formula; space group; system; theory; remark; result; experiment
NaMgAsO4; I-4; at 20 GPa; GGA-PBEsol; -; εs 5.5; -
LaNiGa; P4/nmm; -; HSE; doubtful: it includes the strain energy of another functional's geometry; formation energy per atom -0.48 eV/atom; -
Y2Al2Se; R-3m; -; PET-OMat-S (machine-learned potential); without LO-TO splitting; highest-frequency Γ mode without LO–TO splitting 437 1/cm; -
Nb8Sn; Fmmm; -; r²SCAN; -; formation energy per atom -0.05 eV/atom; -
CdIn2N8P2Zn3; P1; -; r²SCAN+D4; -; CBM effective mass 0.24 m₀; -
NiPtSi; P4/nmm; -; r²SCAN; -; "near-Fermi-level density of states (DOS, window half-width ≈ 0.2 eV) 0.106 states/eV per atom; direction-averaged Drude plasma frequency 3.708 eV; ħω_p,ab 3.884 eV; c-axis unscreened plasma energy 3.328 eV; direction-averaged ρλ 29.08 10⁻¹⁶ Ω m²; basal-plane ρλ 26.61 10⁻¹⁶ Ω m²"; -
ZrNbV4; F-43m; +1% uniaxial strain along [111], other dimensions held; PET-OMAD-S (machine-learned potential); without LO-TO splitting; highest-frequency Γ mode without LO–TO splitting 312 1/cm; -
Co2NiAl; P4/mmm; -3% uniaxial strain along [110]; HSE03; -; atomic volume 11.5 A^3/atom; -
CuAu-type CuInS2; -; -; PET-OMat-S+D3(BJ) (machine-learned potential); -; "minimum optical phonon frequency ω_min at the Γ point (imaginary modes negative) 58.85 1/cm; average κL at 300 K 9.552 W/m·K; 300 K lattice thermal conductivity (LTC) transverse to the c axis 10.51 W/m·K; κph ∥ c at 300 K 7.627 W/m·K; isotopically pure lattice thermal conductivity κ_pure at 300 K, averaged over x, y and z 9.620 W/m·K"; CuInS2 (chalcopyrite, I-42d): thermal conductivity 3.7 W/(m K)
CSi3; P-3m1; +2% uniaxial deformation along [11-20]; HSE; -; calculated energy gap 0.00 eV; -
Ba2SrZn; P4mm; -; HSE; without LO-TO splitting; highest-frequency Γ mode without LO–TO splitting 99 1/cm; -
Ga3Al3Sb4As2; P3m1; -; PET-OMat-S (machine-learned potential); -; "minimum optical phonon frequency ω_min at the Γ point (imaginary modes negative) 30.78 1/cm; average κL at 300 K 18.42 W/m·K; 300 K lattice thermal conductivity (LTC) transverse to the c axis 20.85 W/m·K; κph ∥ c at 300 K 13.57 W/m·K; isotopically pure lattice thermal conductivity κ_pure at 300 K, averaged over x, y and z 18.68 W/m·K"; -
As3In4P; Cm; -; GGA-PBEsol; -; formation energy per atom -0.19 eV/atom; -
Pb6S3SeTe2; C2/m; -; GGA-PBEsol; -; atomic volume 28.6 A^3/atom; -
Al2HfRu; F-43m; -; r²SCAN; -; atomic volume 15.6 A^3/atom; -
LiRuPdIn; F-43m; -; HISS+SOC; -; calculated energy gap 0.00 eV; -
orthorhombic ZnGeN2; Pna21; +1% uniaxial strain along [100]; GGA-PBEsol; -; atomic volume 11.4 A^3/atom; unstrained ZnGeN2 (Pna21): volume 11.40 Å³/atom (diffraction)
AlInMgO4; Imma; -; MACE-MPA-0 (machine-learned potential); -; "VRH shear modulus G 76.07 GPa; isotropic Young's modulus in the Voigt–Reuss–Hill (VRH) scheme 196.5 GPa; Voigt-Reuss-Hill Poisson ratio ν_VRH 0.292; polycrystalline P-wave velocity 7.380 km/s; isotropic aggregate VS 4.001 km/s; Debye characteristic temperature from elastic data 589.1 K"; -
AlF6Rh; R-3; -; B3PW91; -; calculated energy gap 4.53 eV; -
NiAs-type AlAs; -; -1.2% equibiaxial strain in (0001); GFN1-xTB (tight binding); doubtful: it relaxed to a cell whose proportions differ from the given one's by over 8%; "E_strained − E_unstrained 2.521 meV atom⁻¹; mean in-plane stress σ∥ (positive = tensile) -1.833 GPa"; -
La3AlO; Pm-3m; -; optB88-vdW; -; near-Fermi-level density of states (DOS, window half-width ≈ 0.2 eV) 0.663 states/eV per atom; -
CoNi3Pd2; P2/m; -; EAM (force field); -; compression modulus 156 GPa; -
hexagonal InNi3; -; -; HSE; doubtful; atomic volume 13.2 A^3/atom; -
Hf3PbO8; Immm; -; r²SCAN; -; "lattice constant a 6.530 Å; lattice parameter b 6.873 Å; cell parameter along the c axis 6.914 Å; D_calc 9.318 g/cm^3; mean distance to the closest neighbouring atom 2.092 Å; shortest Hf nearest-neighbour distance 2.083 Å"; -
GeHfN4Sn2; Cm; -; DD-RSH-CAM; -; calculated lowest direct bandgap 2.347 eV; -
Ge2MgRu2; I4/mmm; -; GGA-PBEsol; -; "basal-plane ρλ 26.69 10⁻¹⁶ Ω m²; out-of-plane (c-axis) ρλ product 69.67 10⁻¹⁶ Ω m²; Voigt-Reuss-Hill Poisson ratio ν_VRH 0.387; polycrystalline P-wave velocity 5.032 km/s; isotropic aggregate VS 2.163 km/s; Debye characteristic temperature from elastic data 284.2 K"; -
shirokshinite (F2KMg2NaO10Si4); -; -1.5% uniaxial deformation along [100]; GGA-PBEsol; -; "E_strained − E_unstrained 1.701 meV atom⁻¹; axial stress under uniaxial loading (tensile positive) -2.966 GPa"; -
Bi4Cl4OSSe2; Cm; +4.5% uniaxial deformation along [001]; DD-RSH-CAM; -; calculated energy gap 2.43 eV; -
chalcopyrite AlCuSe2; -; -; HSE; -; calculated energy gap 2.30 eV; band gap 2.5 eV (optical absorption and thermoreflectance)
Al2N3Sc; P3m1; under an applied pressure of 16 GPa; GGA-PBEsol; without LO-TO splitting; highest-frequency Γ mode without LO–TO splitting 840 1/cm; -
AlInGa4P4Sb2; C2; -; B3LYP; -; "VRH shear modulus G 41.88 GPa; isotropic Young's modulus in the Voigt–Reuss–Hill (VRH) scheme 102.5 GPa; maximum zone-centre phonon frequency ω_max of the modelled cell 387.2 1/cm; Voigt-Reuss-Hill Poisson ratio ν_VRH 0.224; empirical Vickers hardness estimate 6.323 GPa; polycrystalline P-wave velocity 5.181 km/s"; -
LaS2Te2Tl2Y; P2/m; -; HSE; -; calculated energy gap 1.15 eV; -